Computed values

r2SCAN meta-GGA predicts that trigonal yttrium oxyselenide (P3̄m1, no. 164) has a volume of 17.3 Å³/atom.
r²SCAN+rVV10 gives tetragonal Ga₆KPt (P4/mmm, no. 123) a volume of 19.5 Å³/atom.
r2SCAN meta-GGA predicts that cubic AuCu₄Th (F4̄3m, no. 216) has a volume of 15.7 Å³/atom.
r2SCAN meta-GGA gives ThCu4Zn (F-43m) a volume of 15.4 Å³/atom.
r²SCAN+rVV10 gives rhombohedral InS₂Sc (R3̄m, no. 166) a volume of 22.3 Å³/atom.
r²SCAN+rVV10 predicts that cubic CdHgIn₄Se₈ (F4̄3m, no. 216) has a volume of 26.4 Å³/atom.
r2SCAN meta-GGA predicts that monoclinic Ca₃LiMg₃S₇SeY (Pm, no. 6) has a volume of 23.2 Å³/atom.
r²SCAN+rVV10 gives alpha-stannous selenide (spin polarization neglected) a volume of 27.2 Å³/atom. As measured, SnSe (Fm-3m) has a volume of 27.27 Å³/atom (diffraction).
DFT (PBEsol) gives orthorhombic LaO₆SbW (P2₁2₁2₁, no. 19) a volume of 15.1 Å³/atom.
r2SCAN meta-GGA gives triclinic magnesium molybdate (P1̄, no. 2) a volume of 10.9 Å³/atom. In the lab, MgMoO4 (C2/m) shows a volume of 13.23 Å³/atom (293 K, diffraction).
r2SCAN meta-GGA predicts that rhombohedral LaPaSe₂ (R3̄m, no. 166) has a volume of 26.3 Å³/atom.
HSE06 hybrid DFT gives Sr2ZrSnSi2O10 (Pna21) a volume of 14.8 Å³/atom.
r²SCAN+rVV10 predicts that Zn3WO6 (Pa-3) has a volume of 11.9 Å³/atom.
rev-vdW-DF2 predicts that monoclinic indium(II) sulfide (C2/m, no. 12) has a volume of 26.3 Å³/atom. When InS (Pnnm) is measured, the volume is 23.29 Å³/atom (diffraction).
r²SCAN+rVV10 predicts that rhombohedral Bi₂Li₄TeTh (R3̄m, no. 166) has a volume of 26.2 Å³/atom.
r²SCAN0 predicts that monoclinic Ca₂O₈Zr₃ (C2/m, no. 12) has a volume of 14.2 Å³/atom.
r²SCAN+rVV10 gives triclinic AgCsHg₂Si₂Te₆ (P1̄, no. 2) a volume of 35.6 Å³/atom.
r2SCAN meta-GGA gives La3SbN (P63/mmc) a volume of 26.2 Å³/atom.
DFT (PBEsol) gives monoclinic Eu₄Hf₁₃N₂₁ (C2/m, no. 12) a volume of 12.5 Å³/atom.
r²SCAN+rVV10 predicts that triclinic GaSe₂ (P1̄, no. 2) has a volume of 25.6 Å³/atom.
r2SCAN meta-GGA predicts that Ni2SiTe (R3m) has a volume of 16.3 Å³/atom.
r²SCAN+rVV10 predicts that orthorhombic Al₂GaSb₃ (Imm2, no. 44) has a volume of 28.9 Å³/atom.
r2SCAN meta-GGA gives tetragonal Mo₂N₃Nb₂ (I4/mmm, no. 139) a volume of 11.4 Å³/atom.
r2SCAN meta-GGA gives orthorhombic calcium tellurate (Pbcn, no. 60) a volume of 13.8 Å³/atom. Experimentally, CaTeO4 (Pna21) has a volume of 16.87 Å³/atom (293 K, diffraction).